Calculated properties

AlInN2 in P-4m2, +3% uniaxial strain along [100], other dimensions held by GGA-PBEsol (remark: doubtful) → static ε_r 12
N in P63/mmc, +4.5% uniaxial strain along [11-20], other dimensions held by r2SCAN+D3(BJ) → calculated VBM–CBM gap 7.4 eV [lab value: N2 (Pa-3): optical gap 8.5 eV (film, 6 K, VUV absorption)]
Hf3Mn2In in Cmmm by AM05 → density of states within about 0.2 eV of the Fermi energy 0.775 states/eV per atom
orthorhombic BiCoS in #31 by TM → enthalpy of formation -0.3 eV per atom